Within DFT-PBEsol, trigonal tin silicide Sn3Si [#156] (remark: without LO-TO splitting) is found to have an ω_max(Γ) of 313 1/cm.
Within PET-MAD-S 1.6 (machine-learned potential), hexagonal zirconium carbide Zr3C2 [#194] (remark: without LO-TO splitting) is found to have an ω_max(Γ) of 583 1/cm.
Within PET-OMAD-S (machine-learned potential), rhombohedral lithium titanium tungsten oxide Li2TiWO6 [#146] (remark: without LO-TO splitting) is found to have an ω_max(Γ) of 897 1/cm.
trigonal Sn2PbSeTe2 [#156] was studied in DFT-PBE (remark: without LO-TO splitting), where its ω_max(Γ) equals 135 1/cm.
Within DFT (LDA), In3Sn [Cmmm] (+1.5% biaxial strain in the (010) plane, other dimensions held) (remark: without LO-TO splitting) is found to have an ω_max(Γ) of 110 1/cm.
Within DFT-PBEsol, cubic intermetallic NbCoPb [#216] (+4.5% biaxial strain in the (110) plane) (remark: without LO-TO splitting) is found to have an ω_max(Γ) of 232 1/cm.
Within PET-OMat-S (machine-learned potential), Fe3CoS2Se2 [Pm] (remark: without LO-TO splitting) is found to have an ω_max(Γ) of 416 1/cm.
trigonal thallium indium phosphide TlIn2P3 [#156] (+4.5% uniaxial strain along [1-100]) was studied in SevenNet-l3i5 (machine-learned potential) (remark: without LO-TO splitting), where its ω_max(Γ) equals 320 1/cm.
L10 iron platinum was studied in EAM (force field) (remark: without LO-TO splitting), where its ω_max(Γ) equals 232 1/cm.
A15 Zr3Sn [#223] was studied in SevenNet-0 (machine-learned potential) (remark: without LO-TO splitting), where its ω_max(Γ) equals 171 1/cm.
orthorhombic Ge5C3 [#25] was studied in PET-MAD-S 1.6 (machine-learned potential) (remark: without LO-TO splitting), where its ω_max(Γ) equals 677 1/cm.
Experimentally, InSb (F-43m) has a highest zone-centre phonon of 184.8 cm⁻¹. tetragonal indium antimonide (InSb) [#123] was studied in DFT (LDA) (remark: without LO-TO splitting), where its ω_max(Γ) equals 88 1/cm.
orthorhombic intermetallic NiCuZn2 [#47] (+1.2% biaxial strain in the (010) plane) was studied in DFT-PBE (remark: without LO-TO splitting), where its ω_max(Γ) equals 227 1/cm.
As measured, unstrained GaN (P63mc) has a highest zone-centre phonon of 692 cm⁻¹ (300 K, inelastic x-ray scattering). Within vdW-DF-cx, wurtzite gallium nitride (+1.5% uniaxial strain along [11-20], other dimensions held) (remark: without LO-TO splitting) is found to have an ω_max(Γ) of 650 1/cm.
In the lab, NaCl (Fm-3m) shows a highest zone-centre phonon of 164 cm⁻¹ (film, far-infrared transmission). Within PBE+D3(BJ), NaCl [Fm-3m] (on the lattice of NaBr) (remark: doubtful; without LO-TO splitting) is found to have an ω_max(Γ) of 134 1/cm.
Within DFT-PBEsol, L12-ordered NiPd3 (remark: without LO-TO splitting) is found to have an ω_max(Γ) of 242 1/cm.
Within DFT-PBEsol, orthorhombic Ge3SiO8 [#65] (+3% biaxial strain in the (001) plane, other dimensions held) (remark: without LO-TO splitting) is found to have an ω_max(Γ) of 776 1/cm.
WMoS2Te2 [P-6m2] was studied in PBE+D3(BJ) (remark: without LO-TO splitting), where its ω_max(Γ) equals 404 1/cm.
Within DFT-PBE, tetragonal Si2GeSn [#115] (+1.2% biaxial strain in the (001) plane) (remark: without LO-TO splitting) is found to have an ω_max(Γ) of 360 1/cm.
monoclinic InBAl2Sb4 [#6] was studied in DFT (LDA) (remark: doubtful; without LO-TO splitting), where its ω_max(Γ) equals 522 1/cm.
trigonal gallium aluminum nitride Ga3AlN4 [#156] (+3% biaxial strain in the (0001) plane) was studied in GFN1-xTB (tight binding) (remark: without LO-TO splitting), where its ω_max(Γ) equals 510 1/cm.
Within DFT-PBE, trigonal scandium copper telluride ScCuTe2 [#156] (remark: without LO-TO splitting) is found to have an ω_max(Γ) of 218 1/cm.
rhombohedral indium aluminum oxide InAlO3 [#167] was studied in DFT-PBEsol (remark: without LO-TO splitting), where its ω_max(Γ) equals 703 1/cm.
Within MACE-MPA-0+D3(BJ) (machine-learned potential), trigonal titanium tin sulfide TiSnS4 [#164] (+2.4% biaxial strain in the (0001) plane) (remark: without LO-TO splitting) is found to have an ω_max(Γ) of 342 1/cm.
HfNiSi [F-43m] was studied in DFT-PBE (remark: without LO-TO splitting), where its ω_max(Γ) equals 296 1/cm.
Within DFT-r2SCAN, orthorhombic hafnium zirconium titanium oxide HfZrTi2O8 [#35] (-0.5% uniaxial strain along [100]) (remark: without LO-TO splitting) is found to have an ω_max(Γ) of 808 1/cm.
Measurements on BP (zinc blende, F-43m) find a highest zone-centre phonon of 794 cm⁻¹ (300 K, Raman scattering). wurtzite boron phosphide was studied in revPBE+D3(BJ) (remark: without LO-TO splitting), where its ω_max(Γ) equals 847 1/cm.
Ag2Sn3 [P-3m1] was studied in PET-OMat-S (machine-learned potential) (remark: doubtful: it relaxed to a cell whose proportions differ from the given one's by over 8%; without LO-TO splitting), where its ω_max(Γ) equals 108 1/cm.
AgSbF4 [Cmmm] was studied in PET-MAD-S 1.6 (machine-learned potential) (remark: without LO-TO splitting), where its ω_max(Γ) equals 435 1/cm.
trigonal gallium aluminum nitride GaAlN2 [#156] was studied in MACE-MPA-0 (machine-learned potential) (remark: without LO-TO splitting), where its ω_max(Γ) equals 698 1/cm.
orthorhombic In2BSb3 [#44] was studied in DFT-PBEsol (remark: without LO-TO splitting), where its ω_max(Γ) equals 534 1/cm.
Experimentally, KMgF3 (Pm-3m) has a highest zone-centre phonon of 498 cm⁻¹ (cubic perovskite, highest of three infrared-active f1u modes, infrared absorption). parascandolaite (potassium magnesium fluoride) was studied in DFT-r2SCAN (remark: without LO-TO splitting), where its ω_max(Γ) equals 475 1/cm.